First-principles data

| crystal | space group | case | theory | result | experiment |
|---|---|---|---|---|---|
| Ni3Al4 | C2/m | +1% uniaxial strain along [010] | DFT (PBEsol) | a-axis length 11.29 Å; lattice parameter b 3.879 Å; c lattice constant 4.726 Å; density ρ 4.789 g/cm3; nearest-neighbor distance averaged over all atoms 2.393 Å; shortest bond length from Al to its first coordination sphere 2.376 Å | - |
| Ti6SeS5 | P-6m2 | -0.75% biaxial strain in the (0001) plane | DFT (PBEsol) | volume per atom 14.5 Å³/atom | - |
| nickel | - | non-spin-polarized | DFT (PBE) | volume per atom 10.8 Å³/atom | Ni (Fm-3m): volume 10.94 Å³/atom (293 K, diffraction) |
| cupric oxide | No. 136 | - | DFT (PBEsol) | density ρ 5.663 g/cm3; nearest-neighbor distance averaged over all atoms 1.898 Å; a-axis length 5.595 Å; c lattice constant 2.981 Å; mean bond length between the Cu site and its 4 nearest neighbours 1.932 Å | CuO (monoclinic, C2/c): density 6.4 g/cm³ (298 K) |
| AuInCl4 | C2/m | at 2 GPa | PBE+D3(BJ) | volume per atom 23.4 Å³/atom | - |
| Ba2ZrPbO6 | No. 123 | - | DFT (PBE) | G_Hill 75.75 GPa; isotropic Young's modulus in the Voigt–Reuss–Hill (VRH) scheme 189.2 GPa; second-order elastic constant C11 244.2 GPa; second-order elastic constant C12 68.10 GPa; second-order elastic constant C13 67.38 GPa | - |
| Mg5ZnS6 | C2/m | - | HSE06@PBE | calculated band gap Eg 2.87 eV | - |
| LaScY2O6 | No. 146 | - | DFT (LDA) | calculated smallest valence-to-conduction band gap at the same k-point 4.349 eV | - |